[r²SCAN] HgLu₂O₄ (P-3m1, No. 164): shear modulus G = 20 GPa, E = 56 GPa
[DD-RSH-CAM with spin-orbit coupling] Al₂InF₉ (P321, No. 150): computed excess of the smallest direct bandgap over the fundamental bandgap at the DD-RSH-CAM level = 0.10 eV
[r²SCAN] Ba2(CN2)F2 (P-3m1): lattice thermal conductivity along the a axis at 300 K from the Boltzmann transport equation with r2SCAN = 2.49 W/m·K, lattice thermal conductivity along the b axis at 300 K (BTE, r2SCAN) = 2.49 W/m·K, c-axis κ_lat at 300 K from first-principles Boltzmann transport (r²SCAN) = 1.22 W/m·K, phonon mean-free-path at a normalised accumulated thermal conductivity of 0.5 at 300 K (Peierls–Boltzmann equation, r²SCAN) = 7.9 nm, Tr(κL)/3 of the isotopically pure material at 300 K (BTE, r2SCAN functional) = 2.07 W/m·K, 4ph scattering rate Γ_4ph normalised by the total rate for heat-carrying modes at 300 K (BTE with r2SCAN force constants) = 44.5 %
[r²SCAN] Al₂Mg₂S₅ (P-3m1, No. 164): crystallographic density Dx = 2.39 g/cm3, energy above the convex hull of competing phases = 22 meV atom⁻¹, E_coh per atom = 4.26 eV atom⁻¹
[r2SCAN, Reuss's bound at 300 K] Zr₄HfN₄ (I4/m, No. 87): Reuss bulk modulus KR at 300 K (r2SCAN) = 215.8 GPa
[r²SCAN] InTc₂Hf₃ (P4/mmm, No. 123): net magnetization = 0.00 μB per atom
[at 10600 nm, r2SCAN carried to HSE06's gap by Miller's rule] HgMgTe₂ (I-42d, No. 122), wavelength: 10600: largest effective nonlinear optical coefficient d_eff under phase matching at 10600 nm = 51.08 pm/V, nonlinear optical figure of merit d²/n³ for phase matching at 10600 nm = 140.83 pm²/V², powder d_eff (λ = 10600 nm) = 55.51 pm/V, maximum second-order NLO coefficient d with the second harmonic co-polarized with the 10600 nm pump = 75.84 pm/V
[DD-RSH-CAM with spin-orbit coupling] CuBeGaSe3 (Cm): computed band gap Eg = 2.32 eV
[r2SCAN+rVV10] Zn₂MgP₂ (P-3m1, No. 164): formation enthalpy = -0.48 eV atom⁻¹
[r²SCAN] SrZnH4 (I41/a): net magnetization = 0.00 μB per atom
[r²SCAN] Sr₃As₄ (Fdd2, No. 43): crystallographic density Dx = 4.64 g/cm3, energy above the convex hull of competing phases = -13 meV atom⁻¹, E_coh per atom = 3.56 eV atom⁻¹
[HSE] CdBeGe₂As₄ (I-4, No. 82): Nv*K* (electrons, HSE06) = 1.9, HSE06 conduction-band effective mass in the light-mass direction = 0.21 mₑ, maximum eigenvalue of the electron effective mass tensor at the HSE06 level = 0.29 mₑ, HSE06 minimum direct CB1–CB2 splitting near the CBM = 0.66 eV, assured Nv*K* for electrons (HSE06) = 1.9, assured HSE06 electron DOS effective mass = 0.32 mₑ
[r2SCAN+rVV10] tribarium silicate (I4/mcm, No. 140): formation enthalpy = -3.23 eV atom⁻¹
[HSE06, on the structure from r2SCAN, of the electrons alone, at long wavelengths] calcite-type scandium borate (R-3c, No. 167): Δn (HSE06) = 0.082, HSE06 refractive index = 1.843; vs experimental value: refractive index = 1.872 (calcite type, in the basal plane)
[r²SCAN] YZr4N4 (I4/m): formation enthalpy = -1.74 eV atom⁻¹
[HSE] Hf₇B₆CN₂ (Cmmm, No. 65): computed band gap Eg = 0.00 eV
[Meep, on r2SCAN+rVV10] Nb₃AsTe₃ (P6₃/m, No. 176): wire-grid extinction ratio (ER) at λ = 248 nm = 34.9 dB, optical transmission through the wire-grid polarizer (WGP) at 248 nm = 44 %
[r²SCAN] TaCu₃Se₂S₂ (Cmm2, No. 35): formation enthalpy = -0.66 eV atom⁻¹
[r²SCAN] Al₂Ga₂Ca (I4/mmm, No. 139): RMS Fermi velocity vF,rms = 7.35 10⁵ m/s, intraband plasma frequency for a-axis polarisation = 5.16 eV, intraband plasma frequency for b-axis polarisation = 5.16 eV, ωp,c = 3.11 eV
[G0W0@r2SCAN] CoTa₂Si₂ (C2/m, No. 12): G0W0 electron lifetime at 2 eV = 7.6 fs, G0W0 electron inelastic scattering length at 2 eV = 2.2 nm, G0W0 electron inelastic scattering length at 5 eV = 0.7 nm, τh at 2 eV (G₀W₀) = 4.5 fs, G0W0 hole inelastic mean free path at 2 eV = 0.6 nm
[r²SCAN] gadolinium scandate (P6₃cm, No. 185), temperature: 300, grain: 20: 4ph scattering rate Γ_4ph normalised by the total rate for heat-carrying modes at 300 K (BTE with r2SCAN force constants) = 3.4 %, phonon mean-free-path at a normalised accumulated thermal conductivity of 0.5 at 300 K (Peierls–Boltzmann equation, r²SCAN) = 86.8 nm
[r²SCAN] HfSiO4 (I41/amd), temperature: 300, grain: 1: max. principal κL (300 K, BTE, r2SCAN) = 22.16 W/m·K, Tr(κL)/3 of the isotopically pure material at 300 K (BTE, r2SCAN functional) = 20.39 W/m·K, 4ph scattering rate Γ_4ph normalised by the total rate for heat-carrying modes at 300 K (BTE with r2SCAN force constants) = 3.5 %, phonon mean-free-path at a normalised accumulated thermal conductivity of 0.5 at 300 K (Peierls–Boltzmann equation, r²SCAN) = 88.5 nm, lattice thermal conductivity along the a axis at 300 K from the Boltzmann transport equation with r2SCAN = 19.30 W/m·K, lattice thermal conductivity along the b axis at 300 K (BTE, r2SCAN) = 19.30 W/m·K; vs experimental value: thermal conductivity = 13.3 W/(m K) (polycrystal, 97.6% dense, 303 K, laser flash and hot disk)
[r2SCAN with the gap of HSE06, with independent particles] chalcopyrite silver gallium telluride: optical constant k of the film at 365 nm = 1.05, film refractive index at 365 nm = 3.08
[r²SCAN] Sr₃Ge₂N₂(1 0 0) (P2₁/m, No. 11): surface energy = 0.78 J/m²